First-principles data

When Pu2Pt3 in Cmce is calculated with r²SCAN, the maximum atomic magnetic moment μ_max is 4.82 Bohr magnetons, the magnetization is 0.00 T, the magnitude of the spin polarization at the Fermi level is 0.00 % and the energetic preference for ferromagnetism over the lowest-lying alternative ordering is -8 meV per magnetic atom.
We ran HSE06 on silver palladium fluoride (Ag2PdF4) in I4/mmm and found that its theoretical band gap is 3.30 eV.
When TaMo6 in I4/mmm is calculated with r²SCAN, the cell volume per atom is 15.9 Å3/atom.
When lead magnesium nickel oxide (PbMg7Ni16O32) in C2 is calculated with r²SCAN+U, the theoretical band gap is 0.16 eV.
When trirutile NiSb2O6 is calculated with r²SCAN+U, the B0 is 202 GPa.
We ran r²SCAN+rVV10 on AsTeSe2 in P1 and found that its ρ_calc is 4.70 g cm⁻³, its energy relative to competing phases is 67 meV per atom and its crystal binding energy relative to isolated atoms is 2.77 eV/atom.
When LaO(O2) in Cmcm is calculated with r²SCAN, the B0 is 98 GPa.
When the (40-1) facet of Ta5Ni intermetallic in C2/m (treated as non-magnetic) is calculated with r²SCAN, the E_surf is 2.78 J/m^2.
We ran r²SCAN+rVV10 on Ba8V2ON8(011) surface in P-1 (remark: may be polar) and found that its E_surf is 0.87 J/m^2.
When Cu16Cd8Sn7ReTe16S16 in Fmm2 is calculated with r²SCAN+rVV10, the ρ_calc is 5.74 g cm⁻³, the energy relative to competing phases is 91 meV per atom and the crystal binding energy relative to isolated atoms is 3.41 eV/atom.
We ran r²SCAN+rVV10 on BaGdCuSe3 in Cmcm and found that its maximum atomic magnetic moment μ_max is 6.97 Bohr magnetons, its magnetization is 0.00 T and its energetic preference for ferromagnetism over the lowest-lying alternative ordering is -1 meV per magnetic atom.
We ran PBEsol on TlPd2Se3 in P-3m1 and found that its ⟨γ⟩_Wulff is 0.329 J/m^2, its fractional area of the dominant set of symmetry-equivalent faces on the Wulff polyhedron is 64 %, its equilibrium crystal shape (ECS) flatness is 4.08, its Wulff shape elongation is 1, its sphericity Ψ of the equilibrium particle shape is 0.65 and its formation energy at a particle size of 5 nm is -0.311 eV/atom.
When SrLa3MgAlO8 in Amm2 is calculated with HSE06, the magnetization M is 0.00 μB/atom.
We ran HSE06 on Ho5Rh2O12 in C2/m (remark: 4f levels left out) and found that its theoretical smallest direct gap is 0.85 eV.
When lead cobalt sulfide (Pb15CoS48) in Cm is calculated with r²SCAN+rVV10, the formation energy per atom is -0.24 eV/atom.
When zinc indium gallium oxide (Zn2InGaO5) in R3m is calculated with r²SCAN, the cell volume per atom is 11.7 Å3/atom.
We ran r²SCAN on the (11-22) facet of Nb2Mn3Al intermetallic in P6_3/mmc and found that its E_surf is 2.27 J/m^2.
We ran r²SCAN+rVV10 on Ga4BiAs3 in P-43m and found that its cell volume per atom is 24.6 Å3/atom.
We ran r²SCAN on ZrMoAl intermetallic in Amm2 and found that its shear elastic modulus is 66 GPa and its modulus of elasticity is 172 GPa.
We ran r²SCAN+rVV10 on the (101) facet of barium tin antimonide (Ba2SnSb3) in Pnma and found that its E_surf is 0.48 J/m^2.
When CrIrSb4C6O6F26 in P1 is calculated with HSE06, the theoretical band gap is 4.33 eV.
We ran r²SCAN on LiZr63 in Im-3m (remark: the magnetic order is undecided) and found that its magnetization M is 0.02 μB/atom.
When LiInW2O8 in C2/c is calculated with r²SCAN, the Wulff shape elongation is 1.391, the equilibrium crystal shape (ECS) flatness is 1.23, the fractional area of the dominant set of symmetry-equivalent faces on the Wulff polyhedron is 32 %, the ⟨γ⟩_Wulff is 0.71 J/m^2, the formation energy at a particle size of 5 nm is -2.219 eV/atom and the sphericity Ψ of the equilibrium particle shape is 0.90.
We ran r²SCAN+rVV10 on barium lutetium oxide (Ba3Lu4O9) in R32 and found that its cell volume per atom is 16.0 Å3/atom. As measured, Ba3Lu4O9 (R3) has a volume of 16.24 Å³/atom (diffraction).